With r2SCAN0, we obtain for stannite-type CuMn2InSe4 (space group I-42m) a computed widest gap near the Fermi level of 2.809 eV, a computed gap between filled and empty levels of 2.809 eV and a largest spin moment on one atom of 4.536 μB.
Calculations on the neutral S_Pd defect in Pd3Ag2S (space group No. 213) (supercell of 24 atoms) with r2SCAN meta-GGA yield a mean outward shift of the defect site's first shell of neighbours of 0.045 Å and a largest shift of a host atom of 0.312 Å.
Calculations on Cd3HgMg4S2Se6 (space group Cm) with r2SCAN meta-GGA yield a volume of 26.7 Å³ per atom.
Calculations on Ni substituting for Co in Fe6CoPt (space group Pmmm) (1 in 4) with DFT (PBEsol) yield a density of states within about 0.4 eV of the Fermi level of 0.847 states/eV per atom, a spin polarisation near the Fermi level of -40.87 %, a net spin moment of the cell of 71.7 μB and a largest spin moment on one atom of 2.777 μB.
Calculations on Lu2ZrTiO7 (space group No. 74) with MACE-MPA-0 (machine-learned potential) yield a volume of 12.3 Å³ per atom.
Calculations on the neutral V_Cs defect in CsK3Au2Sb2 (space group No. 6) (32-atom supercell, elemental reference states) with DFT (PBEsol) yield a formation energy of 1.44 eV.
Calculations on Pb2CdHgSn4Se8 (space group No. 10) with r2SCAN meta-GGA yield a mean distance from Cd to its 6 nearest neighbours of 2.896 Å and a mean distance from Hg to its 6 nearest neighbours of 3.046 Å.
With r2SCAN meta-GGA, we obtain for the Au_Al defect (site 1 of 2) in D022 titanium trialuminide (1/27 substitution) a substitution energy of 0.77 eV.
Calculations on Nb4Co2Ag (space group No. 65) with HSE06 hybrid DFT yield a longitudinal speed of sound in a polycrystal of 6.082 km/s, a transverse speed of sound in a polycrystal of 3.361 km/s and an elastic Debye temperature of 448.9 K.
With PET-OMat-S (machine-learned potential), we obtain for the (111) surface of Ca6Mg2N (space group Fm-3m) (5.9 Å film) a surface energy of 0.40 J/m².
Calculations on the (11-20) surface plane of AuIn2SnBi (space group No. 156) (film thickness 6.8 Å) with DFT (PBEsol) yield a density of states within about 0.2 eV of the Fermi level of 0.396 states/eV per atom.
Calculations on the (110) surface of Ni3Sn2Sb (space group Cmcm) (11.8 Å film) with BEEF-vdW yield a density of states within about 0.2 eV of the Fermi level of 0.582 states/eV per atom.
With r2SCAN+D3(BJ)-ATM, we obtain for the S_P defect in Ba2MgP2 (space group No. 72) (1/12 substitution) a substitution energy of -1.09 eV.
Calculations on Pd3Au3Ag3InSn5 (space group No. 146) with PET-OMat-S (machine-learned potential) yield a highest zone-centre vibration of the computed cell of 172.3 cm⁻¹.
Experimentally, MgO2 (Pa-3) has an optical gap of 4.41 eV (nanostructure, UV-Vis absorption). With DFT-LDA, we obtain for the Se_O defect in MgO2 (magnesium peroxide) (space group No. 205) (1/32 substitution) a computed widest gap near the Fermi level of 2.917 eV and a computed gap between filled and empty levels of 2.917 eV.
Calculations on the (111) surface plane of RhPt3 (space group No. 221) (film thickness 9.0 Å) with r2SCAN meta-GGA yield a surface energy of 1.83 J/m².
Calculations on HfZrNb2S8 (space group No. 12) with r2SCAN+D3(BJ) yield a lattice constant a of 24.20 Å, a lattice constant b of 3.513 Å and a lattice constant c of 6.095 Å.
With HSE06 hybrid DFT, we obtain for the Cu_Rh defect in Ir3Rh2 (space group No. 139) (1/10 substitution) a substitution energy of 0.51 eV.
Calculations on the (11-20) surface plane of Mn2Rh3Ge (space group No. 164) (film thickness 4.2 Å) with DFT (PBEsol) yield a density of states within about 0.2 eV of the Fermi level of 0.889 states/eV per atom, a spin polarisation near the Fermi level of 45.45 % and a largest spin moment on one atom of 3.799 μB.
Calculations on the (100) surface plane of CaCoMnGe2 (space group No. 119) (film thickness 3.9 Å) with r2SCAN meta-GGA (remark: doubtful: it includes the strain energy of another functional's geometry) yield a surface energy of 1.23 J/m².
With DFT (PBEsol), we obtain for the (100) surface plane of MnFe3 (space group No. 139) (film thickness 3.4 Å) a mean distance to the nearest neighbour of 2.395 Å, a distance between the film's outermost nuclei of 2.392 Å and a shortest distance between two atoms of 2.333 Å.
With MS-B86bl, we obtain for quaternary Heusler MnRhCoSn (space group No. 216) (remark: doubtful: it includes the strain energy of another functional's geometry) a formation energy of -0.41 eV per atom.
With DFT (PBEsol), we obtain for the (001) surface plane of BaAg2GeS4 (space group No. 23) (film thickness 15.9 Å) an ionization energy of 4.79 eV.
With HSE06 hybrid DFT, we obtain for Zr6PtPd (space group No. 200) a density of states within about 0.4 eV of the Fermi level of 0.831 states/eV per atom.